Calculated properties

## monoclinic K2NaN9 (space group C2/m, no. 12)
vdW-DF3-opt2 results
heat of formation: -0.21 eV per atom

## SrCa2Zr3N6 (space group C2/m)
DFT (LDA) results
harmonic mean of the directional hole effective masses: 0.402 m0

## hexagonal ordered Hf0.5Zr0.5As0.5P0.5 (space group P6_3mc, no. 186)
PET-OMat-S (machine-learned potential) results
volume: 19.2 A^3/atom

## tetragonal ordered Hf0.5Zr0.5O2 (space group P-42_1m, no. 113)
DFT-r2SCAN results
remark: without LO-TO splitting
ω_max(Γ): 790 cm^-1

## tetragonal ordered PbS0.5Se0.25Te0.25 (space group P4mm, no. 99), uniaxial [100] strain of +1.5%
HISS+SOC results
remark: doubtful: the k-points may have missed a band edge, or a crossing of bands
calculated lowest direct band-gap energy E_dir: 0.459 eV

## GeBi2Te4 (space group R-3m), on the lattice of SnBi2Te4
GFN1-xTB (tight binding) results
remark: without LO-TO splitting
ω_max(Γ): 183 cm^-1
experiment: unstrained GeBi2Te4 (R-3m): highest zone-centre phonon = 152 cm⁻¹ (single crystal, 300 K, Raman scattering)

## InVO4 (space group Cmcm), +1.5% biaxial strain in the (100) plane, other dimensions held
DFT-r2SCAN results
lowest zone-center optical phonon frequency (negative if imaginary): 109.5 cm^-1
direction-averaged optical dielectric constant: 3.834
orientationally averaged refractive index in the long-wavelength limit: 1.958

## hexagonal ScZrIn (space group P6_3/mmc, no. 194)
DFT-r2SCAN results
lattice constant a: 5.037 angstrom
lattice parameter c: 6.157 angstrom
D_calc: 6.162 g/cm³
average nearest-neighbor distance: 2.965 angstrom

## orthorhombic Ca4Au4Bi3As (space group Imm2, no. 44)
BLYP results
calculated Eg: 0.00 eV

## trigonal PbZnTe2 (space group P3m1, no. 156)
r2SCAN+rVV10 results
lattice constant a: 4.329 angstrom
lattice parameter c: 16.93 angstrom
D_calc: 6.379 g/cm³
average nearest-neighbor distance: 2.756 angstrom

## tetragonal CoRuPd2Si2 (space group P-4m2, no. 115)
DFT-PBEsol results
magnetization M: 0.25 Bohr magnetons per atom

## tetragonal GaB2N2P (space group I-4m2, no. 119)
SevenNet-0 (machine-learned potential) results
remark: doubtful: it relaxed to a cell whose proportions differ from the given one's by over 8%
C44: 76.19 GPa
ν_VRH: 0.321
empirically estimated Vickers hardness: 10.18 GPa
polycrystalline longitudinal elastic wave velocity vl: 7.649 km/s
shear sound speed (polycrystalline): 3.926 km/s
Debye temperature derived from elastic moduli: 617.8 K

## tetragonal BaHgIn3 (space group I-4m2, no. 119)
MACE-MPA-0 (machine-learned potential) results
Hill-averaged shear modulus GH: 13.75 GPa
VRH Young's modulus: 36.06 GPa
C11: 43.29 GPa
C12: 20.77 GPa
C13: 27.70 GPa
C33: 50.33 GPa

## Sc2PN (space group P4/mmm), at 1.5 GPa
optB88-vdW results
density of states N(E) averaged over approximately EF ± 0.2 eV: 0.075 states/eV per atom

## tetragonal CeFeGe3 (space group I4mm, no. 107), uniaxial [001] strain of -1%
DFT (LDA) results
volume: 17.2 A^3/atom

## orthorhombic ordered In0.6Al0.4P0.8Sb0.2 (space group Imm2, no. 44), fixed In3Al2As4Sb cell
DFT-PBEsol results
lowest zone-center optical phonon frequency (negative if imaginary): 44.12 cm^-1

## Ba2SF2 (space group P-3m1), on the lattice of Sr2SF2
DFT-PBEsol results
lowest zone-center optical phonon frequency (negative if imaginary): 93.36 cm^-1
direction-averaged optical dielectric constant: 3.728
orientationally averaged refractive index in the long-wavelength limit: 1.931
birefringence (ne − no): -0.076

## thortveitite-type In2Ge2O7 (space group C2/m, no. 12), [100], [010] shear strain component = +3.6%
DFT-HSE06 results
remark: without LO-TO splitting
ω_max(Γ): 1029 cm^-1

## InAlBSb3 (space group Cm)
DFT-r2SCAN results
D_calc: 5.327 g/cm³
average nearest-neighbor distance: 2.454 angstrom
lattice constant a: 14.06 angstrom
length of lattice vector b: 4.180 angstrom
lattice parameter c: 6.091 angstrom
lattice parameter β (conventional cell): 115.6 deg

## B2 CoAl (space group Pm-3m), +1% biaxial strain in the (111) plane
EAM (force field) results
lowest zone-center optical phonon frequency (negative if imaginary): 275.9 cm^-1

## hexagonal MgCo5 (space group P-62m, no. 189), fixed MgRh5 cell
PET-OMat-S (machine-learned potential) results
remark: doubtful: a control may not isolate what it is meant to, or may not be quite as described; without LO-TO splitting
ω_max(Γ): 299 cm^-1

## rhombohedral ordered Hg0.2Zn0.8S0.2Te0.8 (space group R3m, no. 160)
DFT-HSE06 results
me*: 0.11 m0

## monoclinic Sr2LuWO6 (space group C2/m, no. 12)
HISS results
volume: 13.5 A^3/atom

## tetragonal ordered Sc0.5Al0.5N (space group I4_1/amd, no. 141), -0.75% biaxial strain parallel to (001)
optPBE-vdW results
strain energy: 1.431 meV atom⁻¹
average in-plane stress (σxx + σyy)/2 (tensile > 0): -2.876 GPa

## tetragonal NaLi2BrI2 (space group I4/mmm, no. 139), pressure: 2 GPa
DFT-r2SCAN results
(V − V0)/V0: -7.700 %

## BeTe (space group F-43m)
DFT-r2SCAN results
lattice constant a: 5.663 angstrom
D_calc: 4.997 g/cm³
average nearest-neighbor distance: 2.452 angstrom
average nearest-neighbor distance around Be (CN = 4): 2.452 angstrom
experiment: a = 5.626 Å (sphalerite, 298 K), density = 5.09 g/cm³

## orthorhombic Mg2InSc3Cu6 (space group Immm, no. 71)
DFT-PBEsol results
polycrystalline longitudinal elastic wave velocity vl: 5.083 km/s
shear sound speed (polycrystalline): 2.716 km/s
Debye temperature derived from elastic moduli: 360.7 K

## monoclinic ordered Mg0.75Zn0.25O (space group C2/m, no. 12), pressure: 6 GPa
DFT-r2SCAN results
lattice constant a: 9.778 angstrom
length of lattice vector b: 2.952 angstrom
lattice parameter c: 5.108 angstrom
D_calc: 4.628 g/cm³
average nearest-neighbor distance: 2.076 angstrom
minimum first-shell distance around Mg: 2.068 angstrom

## TaNbGe (space group Fmmm)
OFR2 results
density of states N(E) averaged over approximately EF ± 0.2 eV: 0.636 states/eV per atom

## tetragonal Ti2WNi (space group P4/mmm, no. 123)
HSEsol results
remark: without LO-TO splitting
ω_max(Γ): 330 cm^-1

## rhombohedral NiCo3Si4 (space group R3, no. 146)
r2SCAN+rVV10 results
remark: doubtful: it includes the strain energy of another functional's geometry
heat of formation: -0.51 eV per atom

## monoclinic Cu2Au2Ag (space group C2/c, no. 15), -0.75% biaxial strain parallel to (001)
v2-sregTM results
density of states N(E) averaged over approximately EF ± 0.2 eV: 0.267 states/eV per atom